First-principles data

At the PET-OMat-S (machine-learned potential) level, CuAu-I-type Ga2SbAs (+0.8% biaxial strain in the (100) plane) shows a min. optical phonon freq. at Γ (imag. as negative) of 65.83 1/cm.

According to DFT-r2SCAN, IrPt [C2/m, no. 12] (at 8 GPa) has an electronic DOS in a window of about ±0.2 eV centered on the Fermi energy of 1.185 states/eV per atom and an avg. Fermi velocity v_F of 4.141 10⁵ m/s.

At the DFT-PBEsol level, Ge2SiN4 [Fd-3m, no. 227] (remark: doubtful) shows an E − E(Imma, form 1) of 79.94 meV atom⁻¹.

According to DFT-PBE, La2ScAlO6 [P4/mmm, no. 123] (remark: doubtful: it includes the strain energy of another functional's geometry) has an E_form of -3.3 eV atom⁻¹.

According to DFT-PBE, LaLuTi2O6 [P4/mmm, no. 123] has a theoretical density of 7.039 g cm⁻³, an average nearest-neighbor distance of 2.111 Å, a lattice parameter a of 5.536 Å, a length of lattice vector c of 3.892 Å and a mean Ti-site bond distance (CN = 6) of 1.954 Å.

According to PBE+D3(BJ), CuSbCl4 [P2/m] has a min. optical phonon freq. at Γ (imag. as negative) of -83.99 1/cm.

According to DFT-PBE, HfTi2SiO8 [C2/m, no. 12] has a volume per atom of 10 Å^3/atom.

According to DFT-PBE, WTiO4 [P-421m, no. 113] (+4.5% biaxial strain in the (001) plane) (remark: doubtful: the average over energy may be far from the value at the Fermi level itself, and can even change the other way) has an electronic DOS in a window of about ±0.4 eV centered on the Fermi energy of 0.422 states/eV per atom.

At the DFT-PBEsol level, MgCdSn2O6 [R3, no. 146] (at 5 GPa) shows a lattice parameter a of 5.358 Å, a length of lattice vector c of 14.16 Å, a theoretical density of 6.652 g cm⁻³, an average nearest-neighbor distance of 2.053 Å, a d_min(O–first shell) of 2.032 Å and a first-shell O bond distance (max.) of 2.178 Å.

At the DFT-HSE06 level, ZnO (zinc monoxide) [Fm-3m, no. 225] (on the lattice of NiO) shows a calculated lowest direct bandgap of 5.070 eV. As measured, unstrained ZnO (P63mc) has a band gap of 3.37 eV (powder, 10 K, photoluminescence).

According to DFT-HSE06, half-Heusler yttrium platinum antimonide has a calculated band gap of 0.9 eV. When it is measured, the band gap is 0.16 eV (high-temperature resistivity).

According to DFT-PBEsol, HfVN2 [P4/mmm] (spins ferromagnetic) has an electronic DOS in a window of about ±0.4 eV centered on the Fermi energy of 0.707 states/eV per atom, a spin polarisation in the vicinity of the Fermi level of 29.83 % and a maximum spin magnetic moment on a single atom of 0.764 μ_B.